Within PBE, Ag2ZnSiS4 in I-42m is found to have a calculated energy gap of 1.12 eV. In experiments on Ag2ZnSiS4 (monoclinic, Pc), the band gap is 3.28 eV (direct).
trigonal ordered In₀.₇₅Ga₀.₂₅Se₀.₇₅S₀.₂₅ in P3m1, #156 (P = 2 GPa) was studied in r²SCAN+D3(BJ), where its calculated energy gap equals 1.00 eV.
Within PBEsol, tetragonal IMgScSe₂ in I4̄m2, #119 is found to have a calculated energy gap of 1.71 eV.
A freestanding sheet of ordered GaSe₀.₇₅S₀.₂₅ (biaxial in-plane strain ε = -0.5%) was studied in HSEsol, where its calculated energy gap equals 3.13 eV.
monoclinic As₄BGaY₂ in Pm, #6 was studied in PBEsol, where its calculated energy gap equals 0.00 eV.
anatase titanium(IV) oxide in I4₁/amd, #141 was studied in r²SCAN, where its calculated energy gap equals 2.51 eV. Measurements on it find a band gap of 3.21 eV (anatase).
anti-CdI2-type ditantalum carbide was studied in RPBE, where its calculated energy gap equals 0.00 eV. Experiment gives it a band gap of 0 eV (a metal, no gap).
tetragonal BiGa₂LaO₆ in P4/mmm, #123 was studied in HSE06@PBE, where its calculated energy gap equals 3.90 eV.
Within HSE06@PBE, SiSe2 in P6222 is found to have a calculated energy gap of 1.77 eV. Experiment gives SiSe2 (phase not stated) a band gap of 2.4 eV.
orthorhombic ordered CaMg₁.₇₅Zn₀.₂₅ in Amm2, #38 (under biaxial strain of -1% in the (001) plane) was studied in PBEsol, where its calculated energy gap equals 0.00 eV.
Within optB86b-vdW, hexagonal CLi₆O in P6̄m2, #187 is found to have a calculated energy gap of 0.00 eV.
tetragonal ordered HfSn₀.₅Si₀.₂₅Ge₀.₂₅O₄ in P4̄m2, #115 (-3% [100] uniaxial strain) was studied in HSEsol (remark: doubtful: the cells may differ in a second way, such as a distortion that only some of them made, so their differences needn't come from the stated change), where its calculated energy gap equals 4.47 eV.
Within PBE0@PBE, rhombohedral AlB₅N₆ in R32, #155 (under biaxial strain of +1% in the (0001) plane) is found to have a calculated energy gap of 5.85 eV.
hexagonal ordered W₀.₅Mo₀.₅Te₂ in P6̄m2, #187 was studied in WC, where its calculated energy gap equals 0.72 eV.
hexagonal indium(II) telluride in P6₃/mmc, #194 (in the unit cell of InSe) was studied in r²SCAN+D3(BJ), where its calculated energy gap equals 0.44 eV. In the lab, unstrained InTe (I4/mcm) shows a band gap of 0.22 eV (polycrystal, optical absorption).
Within LDA, trigonal NaO₃Ti₂ in P3̄m1, #164 (-2.4% [112̄0] uniaxial strain) is found to have a calculated energy gap of 0.00 eV.